Computed values

| Crystal | Space group | System | expt. | Theory | Result |
|---|---|---|---|---|---|
| Pd<sub>2</sub>Pt<sub>4</sub>Cu<sub>3</sub>Zn<sub>3</sub> | P4/mmm | non-spin-polarized | - | DFT-r2SCAN | calculated band gap E<sub>g</sub> 0.0 eV |
| Ba3LaSb3 | Cc | - | - | r²SCAN+rVV10 | formation energy from the elements -1.4 eV atom⁻¹ |
| KLaBiFeO<sub>6</sub> | C2/c | - | - | r²SCAN+U | maximum atomic magnetic moment μ<sub>max</sub> 3.93 Bohr magnetons; saturation magnetization 0.00 T; energy change from FM to the most stable non-FM ordering -90 meV per magnetic atom |
| Cs<sub>2</sub>CdCrCl<sub>6</sub> | I4/mmm | - | - | r²SCAN+U+rVV10 | theoretical density 3.90 g/cm3; decomposition energy ΔE<sub>d</sub> (compound minus competing phases) 7 meV/atom |
| Na<sub>3</sub>AuO<sub>2</sub> | P4<sub>2</sub>/mnm | - | - | DD-r²SCANH with spin-orbit coupling | calculated band gap E<sub>g</sub> 4.2 eV |
| Mn<sub>2</sub>Ge | P-62m | - | - | DFT-r2SCAN | theoretical density 7.16 g/cm3; cohesive energy of the solid 3.62 eV atom⁻¹; DOS at E<sub>F</sub> 0.439 per eV per atom |
| potassium tetraiodopalladate | P4/mmm | - | - | DFT-PBEsol | net magnetic moment μ 0.0 Bohr magnetons per atom |
| ScCuSi | P-6m2 | - | - | DFT-r2SCAN | cell volume per atom 16 Å^3/atom |
| AcB<sub>6</sub> | Pm-3m | - | - | DFT-r2SCAN | net magnetic moment μ 0.0 Bohr magnetons per atom |
| Rb<sub>2</sub>NaGaF<sub>6</sub> | Fm-3m | - | - | DFT-r2SCAN | cell volume per atom 15 Å^3/atom |
| Ti<sub>3</sub>Nb<sub>3</sub>Sb<sub>2</sub> | R32 | - | - | DFT-PBE | rigidity modulus 44 GPa; Young's modulus (Y) 120 GPa |
| Cs<sub>4</sub>CoO<sub>2</sub>I<sub>2</sub> | Immm | - | - | r²SCAN+rVV10 | calculated E<sub>g</sub>^dir 1.16 eV |
| manganese oxyhydroxide | P2<sub>1</sub> | - | - | DFT-r2SCAN | current spin polarization along the optimal direction 0.0 %; maximum altermagnetic spin splitting 0.00 eV; average altermagnetic spin splitting 0.000 eV; energy gain of the most stable altermagnetic configuration over the lowest non-altermagnetic one -6.5 meV per magnetic atom |
| TlSBr<sub>7</sub> | R3m | - | - | r²SCAN+rVV10 | theoretical density 2.96 g/cm3; cohesive energy of the solid 1.95 eV atom⁻¹ |
| V<sub>3</sub>O<sub>6</sub>(AsO<sub>4</sub>) | Pc | - | - | r²SCAN+U | calculated E<sub>g</sub>^dir 2.16 eV |
| Sr<sub>2</sub>MnAlAsO<sub>3</sub> | P4/nmm | - | - | PET-OMat, harmonic (on a structure that the potential relaxed and DFT didn't) | lowest Γ-point optical phonon frequency from a machine-learned potential (negative if imaginary) 64 cm-1; MLIP highest zone-center phonon frequency without the non-analytical correction 688 cm-1; lowest vibrational wavenumber among modes that double the unit cell (machine-learned force field, negative when imaginary) 34 cm-1; largest imaginary phonon frequency from a machine-learning potential (given as negative, 0 if none) 0 cm-1; maximum phonon frequency (machine-learning potential) 688 cm-1; average phonon frequency from a machine-learning interatomic potential 279 cm-1 |
| Mn5Nb2O12 | R-3 | - | - | DFT-r2SCAN | net magnetic moment μ 0.5 Bohr magnetons per atom |
| SrNiTeO6 | R3 | element: Li | - | r²SCAN+U | average Li binding energy at interstitial sites 4.07 eV atom⁻¹; mean lithium intercalation potential 4.07 V; relative volume change on filling with lithium 4.7 %; energy above competing phases after full Li insertion 12 meV/atom; mean potential for lithium intercalation 4.07 V |
| Sc2HfFe6 | Imma | - | - | DFT-r2SCAN | cell volume per atom 15 Å^3/atom |
| CsYHgSe<sub>3</sub> | Cmcm | - | volume = 30.65 Å³/atom (153 K, diffraction) | DFT-PBE | cell volume per atom 33 Å^3/atom |
| CuAuBr<sub>4</sub> | P4<sub>2</sub>/m | - | - | r²SCAN+rVV10 | theoretical density 5.51 g/cm3; decomposition energy ΔE<sub>d</sub> (compound minus competing phases) 28 meV/atom; cohesive energy of the solid 2.57 eV atom⁻¹ |
| EuVO<sub>2</sub>N | P4/mmm | - | - | DFT-r2SCAN | rigidity modulus 119 GPa; Young's modulus (Y) 299 GPa |
| sodium ferrate(V) | P2/c | - | - | r²SCAN+U | net magnetic moment μ 0.0 Bohr magnetons per atom |
| Hg2SnSe4 | I-4 | - | density = 7.13 g/cm³ (thiogallate (defect chalcopyrite), calculated from lattice parameters, X-ray) | DFT-r2SCAN | theoretical density 6.83 g/cm3; decomposition energy ΔE<sub>d</sub> (compound minus competing phases) 1 meV/atom; cohesive energy of the solid 2.37 eV atom⁻¹ |